Q: What does GFN1-xTB (tight binding) give for Mo3ReS6Se2 (P3m1) (remark: doubtful: it relaxed to a cell whose proportions differ from the given one's by over 8%)?
A: The volume per atom is 18 Å³ per atom.

Q: What does GGA-PBEsol give for HfSiO4 (C2/m)?
A: The volume per atom is 12 Å³ per atom.
In the lab, HfSiO4 (I41/amd) shows a volume of 10.73 Å³/atom (diffraction).

Q: What does GGA-PBEsol give for ZrNiGe2 (Pmn2_1)?
A: The volume per atom is 16 Å³ per atom.

Q: What does PET-MAD-S 1.6 (machine-learned potential) give for PdNi6Cu2Sn3 (P-3m1) (at 1.5 GPa)?
A: The volume per atom is 13 Å³ per atom.

Q: What does PBE+D3 give for selenium (P3_121) (-2.25% biaxial strain in the (0001) plane)?
A: The total energy per atom referenced to zero strain is 3.327 meV per atom and the direction-averaged in-plane stress σ_ip (positive for tension) is -0.663 GPa.

Task: estimate the HSE06@PBE result for Sn3GeO8 (C2/m) (-4.5% uniaxial strain along [100]).
Answer: theoretical min. direct gap 2.376 eV

Task: estimate the GGA-PBEsol result for CoNiCuAl (F-43m) (remark: not the ground state).
Answer: net magnetic moment μ 0.2 Bohr magnetons per atom

Task: estimate the GGA-PBEsol result for LiTi2Te4 (Fd-3m).
Answer: net magnetic moment μ 0.1 Bohr magnetons per atom

Task: estimate the MACE-MPA-0 (machine-learned potential) result for quartz (silica) (P3_221).
Answer: volume per atom 13 Å³ per atom
Measurements on it find a volume of 12.56 Å³/atom (diffraction).

Q: What does MACE-MPA-0 (machine-learned potential) give for LaIrSi3 (I4mm) (-0.75% biaxial strain in the (110) plane)?
A: The volume per atom is 18 Å³ per atom.
When unstrained LaIrSi3 (I4mm) is measured, the volume is 17.99 Å³/atom (diffraction).

Q: What does r²SCAN give for CsRbGe2Cl6 (Pm) (remark: doubtful)?
A: The harmonic average of the effective mass of holes over crystal directions is 2.164 m_0.

Task: estimate the GGA-PBE result for GeSnSTe (P4/mmm) (at 4 GPa).
Answer: volume per atom 25 Å³ per atom

Q: What does HSE give for a sheet of CdCoBr4 (+2% biaxial strain in its plane)?
A: The net magnetic moment μ is 0.5 Bohr magnetons per atom.

Q: What does GGA-PBEsol give for an atomically thin sheet of SbVN2Cl2 (-1.6% biaxial strain in its plane) (remark: doubtful)?
A: The vacuum work function is 5.7 eV.

Task: estimate the r²SCAN result for Ga4Sb3P (P-43m).
Answer: unit-cell edge length a 5.965 angstrom, crystallographic density D_x 5.282 g/cm³ and average nearest-neighbor distance 2.513 angstrom

Q: What does r²SCAN+D3(BJ) give for NbW3S8 (Imm2)?
A: The unit-cell edge length a is 3.210 angstrom, the b-axis lattice constant is 24.46 angstrom, the unit-cell edge length c is 5.567 angstrom, the crystallographic density D_x is 6.843 g/cm³, the average nearest-neighbor distance is 2.411 angstrom and the minimum first-shell distance around S is 2.399 angstrom.

Task: estimate the SevenNet-0 (machine-learned potential) result for HfZrW2Cr2 (Imm2) (-0.8% uniaxial strain along [010]).
Answer: total energy per atom referenced to zero strain 0.557 meV per atom and stress along the uniaxial loading direction (positive for tension) -1.274 GPa

Q: What does GGA-PBEsol give for MnFe2Pt4Ni5 (P4mm) (-3% uniaxial strain along [001])?
A: The net magnetic moment μ is 1.2 Bohr magnetons per atom.

Q: What does GGA-PBEsol give for MgZnO2 (R-3m) (-2% uniaxial strain along [0001])?
A: The low-frequency dielectric constant is 16.

Q: What does r²SCAN+rVV10 give for Ni3GeO4 (Cm) (+1% uniaxial strain along [001])?
A: The largest local spin magnetic moment μ_spin is 1.665 Bohr magnetons.

Task: estimate the rSCAN result for SrHg2As2 (P-3m1).
Answer: near-Fermi-level density of states (DOS, window half-width ≈ 0.2 eV) 0.061 states/eV per atom

Task: estimate the GGA-PBE result for a sheet of ZrReSe4.
Answer: average nearest-neighbor distance 2.567 angstrom, height difference Δz between the highest and lowest atoms 3.458 angstrom, unit-cell edge length a 3.458 angstrom, b-axis lattice constant 6.046 angstrom and ⟨d⟩ from the Zr site to its 6 NNs 2.679 angstrom

Q: What does SevenNet-l3i5 (machine-learned potential) give for MgCdZn2O4 (Pm) (-0.8% biaxial strain in the (001) plane)?
A: The volume per atom is 13 Å³ per atom.

Q: What does GGA-PBE give for Al2AsSb (R3m) (-2% biaxial strain in the (11-20) plane) (remark: without LO-TO splitting)?
A: The top zone-centre optical mode is 361 1/cm.